With GW (G₀W₀@PBE), we obtain for Pb2ZrTiO6 in P4mm a calculated band gap of 3.0 eV.
Calculations on mohite (Cu2SnS3) ((001)-plane biaxial strain: -2%) with DFT (PBE) yield an atomic volume of 20 Å3/atom. Experimentally, unstrained Cu2SnS3 (Cc) has a volume of 20.11 Å³/atom (diffraction).
With DFT (PBE), we obtain for an atomically thin sheet of GaS an EA of 3.9 eV.
Calculations on Al2O3 in R3m with MACE-MPA-0 (machine-learned potential) yield an atomic volume of 9 Å3/atom. As measured, Al2O3 (R-3c) has a volume of 8.50 Å³/atom (diffraction).
Calculations on Na2SnO3 in Cmcm with DFT-LDA (remark: doubtful) yield a direction-averaged hole mass mh (harmonic mean) of 2.865 m_0.
With DFT (PBE), we obtain for Li2ZnO2 in P-3m1 a calculated band gap of 3.2 eV.
Calculations on Al2Sc3N5 in C2/m with revPBE yield a conduction-band effective mass of 0.34 m_0.
Calculations on Mn2FeCo in Pmmm ((001)-plane biaxial strain: +1%) with DFT (PBE) yield a near-Fermi-level density of states (DOS, window half-width ≈ 0.2 eV) of 1.232 states/eV per atom, an average electron speed at the Fermi level of 2.250 10⁵ m/s, a degree of spin polarisation around EF of 47.95 % and a maximum local spin moment of 2.265 Bohr magnetons.
Calculations on TiNbN2 in P4/mmm with optB88-vdW yield an atomic volume of 10 Å3/atom.
With DFT (PBE), we obtain for In2GaAlO6 in P-6m2 an a-axis lattice constant of 3.324 Å, a c of 12.10 Å, a density ρ of 6.054 g/cm³ and an average distance from each atom to its closest neighbor of 1.984 Å.
With AM05, we obtain for Zn2HfSnO6 in R3 (applied [0001]–[11-20] shear of +3%) a direction-averaged hole mass mh (harmonic mean) of 2.094 m_0.
With DFT (PBEsol), we obtain for Cr4GaSiC2 in P-6m2 a formation energy per atom of -0.2 eV/atom.